First-principles data

PET-MAD-S 1.6 (machine-learned potential) predicts that PbGe2Se3 (space group P-3m1) has a Voigt–Reuss–Hill shear modulus of 32.31 GPa, a Young's modulus (Voigt–Reuss–Hill average) of 81.12 GPa, an elastic modulus C11 of 96.16 GPa, an elastic modulus C12 of 27.55 GPa, an elastic modulus C13 of 41.61 GPa and an elastic modulus C33 of 83.74 GPa.
vdW-DF-C09 gives ordered Hg0.5Zn0.5O (space group P3m1) a V/N of 14.3 A^3/atom.
DFT (LDA) predicts that CsPbSnCl5 (space group Fmmm) has a harmonic average of the effective mass of holes over crystal directions of 1.402 m₀, a Voigt–Reuss–Hill shear modulus of 13.80 GPa, a Young's modulus (Voigt–Reuss–Hill average) of 34.86 GPa, a Poisson's ratio (Hill) of 0.263 and a longitudinal wave speed c_L in a polycrystal of 2.989 km s⁻¹.
PBE+rVV10L gives hexagonal-diamond germanium (space group P6_3/mmc) (under biaxial strain of -1% in the (0001) plane) a lowest zone-center optical phonon frequency (negative if imaginary) of 47.71 cm⁻¹.
vdW-DF gives FePtSb (iron platinum antimonide) (space group P-62m) (P = 2 GPa) a density of states within about 0.2 eV of the Fermi energy of 1.106 states/eV per atom, a spin polarisation in the vicinity of the Fermi level of -60.19 % and a maximum site-projected spin moment of 2.664 μ_B.
WC gives a freestanding sheet of HfSn2S5Se (remark: doubtful) a VBM depth below vacuum of 6.09 eV.
DFT-PBEsol predicts that CaCu5-type SrCu5 (under biaxial strain of -2% in the (0001) plane) has a V/N of 15.0 A^3/atom. Measurements on unstrained SrCu5 (P6/mmm) find a volume of 16.21 Å³/atom (diffraction).
PET-OMat-S (machine-learned potential) predicts that ordered Ta0.8Nb0.2C (space group I4/mmm) (applied [001]–[110] shear of +2.4%) has an elastic strain energy of 2.711 meV per atom and a τ of 3.275 GPa.